Calculated properties

Na₂SiSe₃ [Cmc2₁] by phonons at Γ and the response to a field (r2SCAN) -> static permittivity entered in the AMSET transport calculation 7.0, effective energy of the polar optical phonons 29 meV
Li₂FeW₂O₈ [P-1] by harmonic phonons in HSE06 (with PBEsol+U's Born charges) -> average phonon frequency (HSE06) 388 1/cm, HSE06 zero-point energy 72.1 meV per atom, lowest phonon frequency at cell-doubling wavevectors (HSE06, negative if imaginary) 60 1/cm, highest HSE06 phonon frequency 970 1/cm, HSE06 rms displacement of O along one axis at 0 K 0.0553 Å, average force constant of oxygen (HSE06) 266 N/m
CuPt-ordered Ga₀.₅Al₀.₅As by HSEsol -> cell volume per atom 22 Å3/atom
tetragonal GeO₂, temperature: 300 by Boltzmann equation in the hybrid HSE06 -> average lattice thermal conductivity at 300 K from the Boltzmann transport equation (HSE06) 46.48 W/(m K), HSE06 Boltzmann-transport lattice thermal conductivity κ_l along the poorest-conducting direction at 300 K 38.30 W/(m K), ratio of maximum to minimum directional lattice thermal conductivity at 300 K from the Boltzmann transport equation with HSE06 1.64, mean ratio of phonon linewidth to phonon frequency at 300 K from the Boltzmann equation with HSE06 force constants 0.90 %, off-diagonal fraction κ_OD/κ_L at 300 K from phonon Boltzmann transport at the HSE06 level 1.00 % [observed: GeO2 (P42/mnm): thermal conductivity 52.9 W/(m K) (film, 1100 nm, along c, 300 K, time-domain thermoreflectance)]